Calculated properties

| Compound | Symmetry | Case | experiment | Method | Theoretical E_g [eV] |
|---|---|---|---|---|---|
| rhombohedral ordered Ga₀.₈Al₀.₂P₀.₂As₀.₈ | R3m | -2.25% biaxial strain in the (0001) plane, other dimensions held | - | hybrid DFT (HSE06) | 1.80 |
| orthorhombic ordered Sr₂Si₀.₅Ge₀.₅O₄ | F222 | +0.75% shear strain between [100] and [001] | - | HLE16 | 5.40 |
| rhombohedral Pd1 Pt2 Sb2 | R3̄m | - | - | r²SCAN+SOC | 0.00 |
| wurtzite BP | P6₃mc | -2% biaxial strain in the (0001) plane | unstrained BP (adamantine, F-43m): band gap = 2.0 eV (300 K) | hybrid DFT (HSE06) | 1.50 |
| epsilon-InSe | - | at 2 GPa | InSe (P-6m2) at ambient pressure: band gap = 1.31 eV (4 K, near-band-edge photoluminescence peak) | HSEsol | 1.07 |
| monoclinic C3 Hf2 Nb1 | C2/m | - | - | hybrid DFT (HSE06) | 0.00 |
| CaIrO3-type MgGeO₃ | - | +2.25% uniaxial strain along [010] | unstrained MgGeO3 (Pbca): optical gap = 5.68 eV (polycrystal, 295 K, diffuse reflectance) | DFT (PBEsol) | 2.65 |
| tetragonal Al2 Hf1 Zn3 | P4/mmm | - | - | MS2 | 0.00 |
| beta-SrCN₂ | - | - | - | MN12-SX | 3.58 |
| 2H-CuAlO₂ | - | - | - | r²SCANh | 3.17 |
| tetragonal Al6 As5 Sb1 | P4̄m2 | at 2 GPa | - | DFT-LDA | 0.96 |
| monoclinic Mo1 Nb3 W4 | Cm | +1.5% biaxial strain in the (001) plane | - | r²SCAN+D3(BJ) | 0.00 |
| triclinic Cl1 F3 Pt2 Se2 | P1 | - | - | DD-r²SCANH | 2.78 |
| 8H-SiC | - | +1.5% uniaxial strain along [1-100] | unstrained SiC (8H, P63mc): band gap = 2.86 eV (indirect, exciton gap) | r²SCAN0 | 3.51 |
| tetragonal Hg1 K2 Se4 Si1 | I4̄2m | +2.4% uniaxial strain along [001] | - | M11 | 6.79 |
| rock-salt ZrN | - | - | band gap = 0 eV (a metal, no gap) | TM | 0.00 |
| monoclinic O1 Te5 W3 | Cm | - | - | DFT (r2SCAN) | 0.94 |
| tetragonal Ru3 V2 Zn1 | P4/mmm | -2.4% uniaxial strain along [001], other dimensions held | - | hybrid DFT (HSE06) | 0.00 |
| monoclinic O4 Si1 Ti1 | P2/c | - | - | DFT-LDA | 2.27 |
| orthorhombic N3 P1 Zn2 | Cmc2₁ | -2% biaxial strain in the (010) plane | unstrained N3 P1 Zn2 (Cmc21): band gap = 3.7 eV (powder, diffuse reflectance) | r²SCAN+D4 | 3.29 |
| V2MoS5Te | P3m1 | on the lattice of W2MoS5Te | - | N12 | 0.00 |
| rutile-type RuO₂ | - | +3.6% shear strain between [110] and [001] | unstrained RuO2 (rutile, P42/mnm): band gap = 0 eV (metallic, no gap) | HSE12s | 0.00 |
| orthorhombic Cu2 In1 Sr2 | Immm | - | - | DFT-LDA | 0.00 |
| orthorhombic ordered Ta₀.₅Nb₀.₅As₀.₅Sb₀.₅ | Pmm2 | - | - | hybrid DFT (HSE06) | 0.00 |